compound	space group	system	functional	remark	result	expt.
zirconium vanadium hydride (ZrV2H4)	I41/a	(110) in-plane biaxial strain of +1.2%	DFT-PBE	-	lattice constant c 7.984 Å; density ρ 5.508 g/cm^3; mean nearest-neighbor separation 1.844 Å; min. H–1NN distance 1.805 Å; distance from hydrogen to the furthest atom in its first coordination sphere 2.146 Å; (110) out-of-plane strain -1.069 %	-
Li-Rh-Zn compound LiRhZn2	Fm-3m	-	WC	-	density of electronic states g(E) within roughly 0.2 eV on either side of the Fermi level 0.314 states/eV per atom; mean Fermi speed 8.618 10⁵ m/s	-
GaAlO3	Cm	-0.8% uniaxial strain along [001]	HSEsol	-	computed band gap Eg 4.97 eV	GaAlO3 (alloy, R-3c): band gap = 6.45 eV (film, XPS energy-loss onset)
γ′-Cu3Al	-	(001) in-plane biaxial strain of -1%	DFT (r2SCAN)	-	V/N 11.9 Å^3/atom	-
bismuth sulfide (Bi2S3)	-	free-standing 2D crystal, isotropic in-plane strain of +3.6%	PBE+D3	-	valence band maximum below the vacuum level 6.44 eV	-
GeSi3O8	C2	+1.2% biaxial strain in the (001) plane	DFT (r2SCAN)	-	CBM effective mass 0.59 m₀	-
ordered Cd0.2Hg0.8S	R3m	-	Stillinger-Weber (force field)	without LO-TO splitting	ω_max(Γ) 368 1/cm	-
ordered CoCuIn0.5Al0.5	P-6m2	-	DFT-PBE	-	density of states at the Fermi level 0.525 states/eV per atom; spin polarisation in the vicinity of the Fermi level -18.20 %; maximum site-projected spin moment 1.053 μ_B	-
ScVBC	Pmmn	-	DFT-PBE	-	V/N 11.4 Å^3/atom	-
TaMoCN	P3m1	-	PET-OMat-S (machine-learned potential)	-	V/N 10.8 Å^3/atom	-
La-Ni compound LaNi3	R-3m	uniaxially strained by +2% along [1-100]	DFT-PBEsol	doubtful	density of electronic states g(E) within roughly 0.4 eV on either side of the Fermi level 0.824 states/eV per atom	-
SnSi3CGe3	Cm	uniaxially strained by +1% along [100]	SCAN	-	computed band gap Eg 0.28 eV	-
Si2CGe	P-4m2	(001) in-plane biaxial strain of -1%	DFT (LDA)	-	density of electronic states g(E) within roughly 0.2 eV on either side of the Fermi level 0.222 states/eV per atom; E_strained − E_unstrained 2.322 meV atom⁻¹; average in-plane stress (tensile positive) -2.218 GPa	-
L12 TaCo3	Pm-3m	-	DFT-PBEsol	-	elastic stiffness coefficient c44 189.2 GPa; Voigt-Reuss-Hill Poisson ratio ν_VRH 0.269; longitudinal acoustic velocity (polycrystalline average) 6.061 km s⁻¹; transverse elastic wave velocity in the polycrystal 3.409 km s⁻¹; ΘD (elastic) 499.6 K	-
AlAsO4	P3121	-	LAK	-	computed band gap Eg 4.99 eV	-
Ba2Ni2Cd	C2/c	-	DFT-PBE	-	maximum site-projected spin moment 0.000 μ_B	-
barium titanium vanadium sulfide (Ba2TiVS6)	P-3m1	under biaxial strain of +2.25% in the (0001) plane, other dimensions fixed	optB88-vdW	doubtful	density of electronic states g(E) within roughly 0.2 eV on either side of the Fermi level 0.299 states/eV per atom	-
Fe-Pb compound Fe2Pb	P63/mmc	-	DFT (LDA)	-	total magnetic moment per atom 1.47 μB/atom	-
ordered Mg0.25Cd0.5Zn0.25O	Cm	-	MACE-MPA-0+D3(BJ) (machine-learned potential)	-	V/N 14.2 Å^3/atom	-
ordered CaTe0.75Se0.25	Pm-3m	-	DFT-PBEsol	-	formation energy from the elements -1.72 eV per atom	-
indium nitride (InN)	P-6m2	-	DFT (r2SCAN)	-	V/N 13.1 Å^3/atom	InN (P63mc): volume = 15.39 Å³/atom (diffraction)
lithium strontium titanium hydride (LiSrTiH6)	F-43m	-	DFT-PBEsol	-	lattice parameter a 7.574 Å; density ρ 2.269 g/cm^3; mean nearest-neighbor separation 1.952 Å; min. Li–1NN distance 1.937 Å; distance from lithium to the furthest atom in its first coordination sphere 1.937 Å	-
ordered Hf0.75Ti0.25S2	P-3m1	-	LDA (VWN)	-	harmonic average of the effective mass of holes over crystal directions 0.733 m₀	-
CoZnOTe	R3m	-	DFT-PBE	-	V/N 16.9 Å^3/atom	-
W5Mo2	I4/mmm	+1.2% biaxial strain in the (001) plane	DFT (r2SCAN)	-	density of electronic states g(E) within roughly 0.2 eV on either side of the Fermi level 0.470 states/eV per atom	-
trigonal Se	-	uniaxially strained by -4.5% along [1-100]	PBE+D3(BJ)	-	lowest zone-center optical phonon frequency (negative if imaginary) 127.4 1/cm	-
tantalum vanadium silicide (TaVSi2)	R-3m	-	DFT-PBE	-	density of electronic states g(E) within roughly 0.2 eV on either side of the Fermi level 0.791 states/eV per atom; mean Fermi speed 3.509 10⁵ m/s	-
Mo2S3Te	Imm2	-	PBE+D3(BJ)	-	V/N 19.2 Å^3/atom	-
CaFeSi2O6	C2/c	-	DFT (r2SCAN)	-	maximum site-projected spin moment 3.670 μ_B	-
Zr3N2O3	Cmcm	-	DFT-PBE	-	computed min. direct gap 2.966 eV	-
Zr2CSn MAX phase	P63/mmc	-0.75% biaxial strain in the (0001) plane	revTPSS	-	density of electronic states g(E) within roughly 0.2 eV on either side of the Fermi level 0.405 states/eV per atom	-
2H-WSe2	-	(0001) in-plane biaxial strain of +1.5%	DFT (LDA)	-	harmonic average of the effective mass of holes over crystal directions 0.751 m₀	WSe2 (monolayer, P63/mmc): hole mass = 0.45 m_e (monolayer, temperature dependence of Shubnikov-de Haas oscillation amplitude)